First-principles data

BaVNiAs2 [I-4m2]
functional: PBEsol
shear sound speed (polycrystalline): 2.430 km s⁻¹
elastic Debye temperature θD: 295.7 K

Fe7Co2 [P-3m1], (10-10) surface, 13.7 Å film
functional: r2SCAN
near-Fermi-level density of states (DOS, window half-width ≈ 0.2 eV): 0.492 states/eV per atom
near-EF spin polarization: -41.46 %
maximum site-projected spin moment: 3.115 μ_B

V2MoGe6 [C222]
functional: HSE06
theoretical band gap: 0.00 eV

pyrochlore gadolinium stannate, P_O defect (next to 4 Gd), 1 in 28
functional: PBEsol+SOC
remark: doubtful
total spin magnetic moment of the cell: 54.63 μ_B
maximum site-projected spin moment: 6.740 μ_B
maximum on-site orbital magnetic moment (absolute value): 0.082 μ_B

KSbP2O8 [R-3], As substituting for O (4-fold site), 1 in 32
functional: MACE-MPA-0 (machine-learned potential)
substitutional energy: 4.77 eV

AgAlTe2 (silver aluminum telluride) [Pmn2_1], (110) surface, 7.9 Å film
functional: HSE06
theoretical minimum direct band gap: 2.465 eV
experiment: bulk AgAlTe2 (chalcopyrite, I-42d): band gap 2.27 eV (300 K)

HfFeAl5 [P4/mmm], Zn_Fe defect, 1 in 4
functional: MACE-MPA-0 (machine-learned potential)
substitutional energy: 2.01 eV

Fe5Co3Pd2 [P4/mmm], (101) surface, 10.8 Å film
functional: PBEsol
net magnetic moment μ: 2.02 μB per atom

In3Al3P2As4 [P3m1], Si_P defect (next to 4 Al), 1 in 6
functional: HSE06
remark: doubtful
total spin magnetic moment of the cell: 0.000 μ_B
maximum site-projected spin moment: 0.061 μ_B

ZrTa3Nb4 [P4/mmm]
functional: HSE06
near-Fermi-level density of states (DOS, window half-width ≈ 0.4 eV): 1.242 states/eV per atom

Mn2B (dimanganese boride) [I4/mcm], C_B defect, 1 in 8
functional: PBEsol
near-Fermi-level density of states (DOS, window half-width ≈ 0.4 eV): 0.987 states/eV per atom

NiPO4 (nickel(III) phosphate) [I4_1md]
functional: LDA
net magnetic moment μ: 0.17 μB per atom

NiSe2 (nickel diselenide) [I4_1/amd]
functional: r2SCAN
volume: 20.1 Å³/atom
experiment: NiSe2 (Pa-3): volume 17.67 Å³/atom (diffraction)

TiCo2Al5 [P2/m]
functional: r2SCAN
lattice parameter a: 4.506 Å
unit-cell parameter b: 5.579 Å
unit cell dimension c: 4.565 Å
density ρ: 4.559 g/cc
average nearest-neighbor distance ⟨dNN⟩: 2.648 Å
avg. distance from Ti to its 12 NNs: 2.685 Å

Ag2ZnI4 (silver tetraiodozincate) [Pmn2_1], Bi_Zn defect, 1 in 4
functional: HSE06
theoretical max. energy gap near EF: 1.392 eV
theoretical HOMO-LUMO energy gap ΔEHL: 1.392 eV
total spin magnetic moment of the cell: 1 μ_B
maximum site-projected spin moment: 0.450 μ_B

NiZnAs [P4/nmm], Ni_i^× defect, 24-atom cell, from the pure elements
functional: PET-OMat-S (machine-learned potential)
E_form: 0.41 eV